At the GGA-PBE level, cubic HgCsBr3 (space group Pm-3m, No. 221) (remark: doubtful) shows a density of electronic states g(E) within roughly 0.2 eV on either side of the Fermi level of 0.145 states/eV per atom.
At the GGA-PBEsol level, cubic ordered K1.25Na0.75S (space group P-43m, No. 215) shows a formation energy of -1.03 eV per atom.
According to PW91, FeSi-type AlPt (at p = 1.5 GPa) has a density of electronic states g(E) within roughly 0.2 eV on either side of the Fermi level of 0.180 states/eV per atom.
According to GGA-PBEsol, alpha-Bi (at p = 2 GPa) (remark: without LO-TO splitting) has a highest-frequency Γ mode without LO–TO splitting of 96 1/cm. Experiment gives Bi (rhombohedral (A7), R-3m) at ambient pressure a highest zone-centre phonon of 98 cm⁻¹ (Raman).
According to r²SCAN, hexagonal Mo2NbCN2 (space group P-6m2, No. 187) has a formation energy of -0.71 eV per atom.
According to GGA-PBEsol, KMgP (space group P4/nmm) has a unit-cell edge length a of 4.420 Å, a unit cell dimension c of 7.529 Å, a calculated density of 2.131 g/cm3, a mean nearest-neighbour distance of 2.877 Å and a mean bond length at the P site for 4-fold coordination of 2.625 Å. Experimentally, it has a = 4.446, c = 7.544 Å.
According to PET-MAD-S 1.6+D3(BJ) (machine-learned potential), rock-salt LiCl (space group Fm-3m, No. 225) has a volume per atom of 16.3 Å³/atom. When it is measured, the volume is 17.00 Å³/atom (diffraction).
At the RPBE level, tetragonal Al3P2Sb (space group I-4m2, No. 119) (remark: doubtful) shows a direction-averaged hole mass mh (harmonic mean) of 0.288 m_e.